When InPtLi₂ [F4̄3m, #216] is calculated with DFT (r2SCAN), the density of states within about 0.2 eV of the Fermi level is 0.340 states/eV per atom, the mean Fermi velocity is 9.195 10⁵ m/s, the shear modulus (Hill average) is 24.72 GPa, the Young's modulus (Hill average) is 67.11 GPa, the elastic constant C11 is 90.26 GPa and the elastic constant C12 is 72.39 GPa.
We ran DFT (r2SCAN) on Ca₂Sr₂Sb₂S [I4/mmm, #139] (under +4.5% shear between [001] and [110]) and found that its calculated band gap is 1.1 eV.
When Zr₂GePTe₂ [P4̄m2, #115] is calculated with r²SCAN+D3(BJ), the density of states within about 0.2 eV of the Fermi level is 0.233 states/eV per atom.
We ran DFT (r2SCAN) on W₂Se [C2/m, #12] and found that its formation energy is 0.1 eV/atom.
We ran rev-vdW-DF2 on NbP₆O₁₂ [R3̄, #148] ((0001)-plane biaxial strain: +2.4%) and found that its volume is 15 Å³/atom.
When aluminum monoselenide [P6₃mc, #186] is calculated with rVV10, the volume is 26 Å³/atom.
Experimentally, unstrained CsSnBr3 (P4/mbm) has a = 8.179, c = 5.819 Å (270 K, synchrotron X-ray powder diffraction). When CsSnBr3 [P4/mbm] (+1.5% biaxial strain in the (001) plane) is calculated with hybrid DFT (HSE06), the lattice constant a is 8.331 Å, the lattice constant c is 5.857 Å, the density is 4.014 g/cm³, the mean distance to the nearest neighbour is 3.136 Å, the shortest distance from Cs to its first shell of neighbours is 3.875 Å and the longest distance from Cs to its first shell of neighbours is 4.166 Å.
When CuTi₂Hf [P4/mmm, #123] is calculated with PET-OMat-S (machine-learned potential), the volume is 17 Å³/atom.
When RbLiPbF6 [P312] is calculated with G0W0+BSE, the binding energy of the lowest direct exciton is 3.243 eV, the energy of the lowest bright exciton is 4.598 eV and the refractive index at 589 nm with excitons is 1.477.
We ran AM05 on W2O5 [C2/c] (-2% biaxial strain in the (001) plane) and found that its volume is 12 Å³/atom.
When CuPt₅Co₄ [P4/mmm, #123] ((001)-plane biaxial strain: +3%) is calculated with DFT-PBEsol, the net magnetic moment is 1.0 μB/atom.
We ran PET-OMat-S (machine-learned potential) on Cu₈PtMn₂ [C2/m, #12] (remark: not the ground state) and found that its volume is 13 Å³/atom.